layered hexagonal AlN (P63/mmc), (10-10) surface, 11.5 Å film / HSE06@PBE / computed Eg^dir 2.882 eV [lab value: AlN (F-43m): smallest direct gap = 5.93 eV (film, spectroscopic ellipsometry)]
Sb₃GaSe₄Te₂ (Cm), 2D slab, number of layers: 2 / r2SCAN+D3(BJ) / computed Eg^dir 0.500 eV
TaVO5 (P21/m), (010) surface, 5.6 Å film / HSE06 / computed Eg^dir 3.672 eV
ReMoS₂Te₂ (110) (Imm2), thickness t = 10.2 Å / r2SCAN / computed Eg^dir 0.402 eV
LaRbO₂ (R3̄m) / HSE06@PBE / computed Eg^dir 5.052 eV
orthorhombic magnesium germanium nitride (100) (Pna2₁), thickness t = 11.1 Å / HSE06@PBE / computed Eg^dir 2.545 eV [lab value: MgGeN2 (Pna21): band gap = 4.28 eV (film, optical transmittance)]
Ga₂Ge₂O₇ (C2/c) / PBE / computed Eg^dir 2.487 eV
CaSrPBr (110) (P4/mmm), thickness t = 12.3 Å / HSE06 / computed Eg^dir 1.181 eV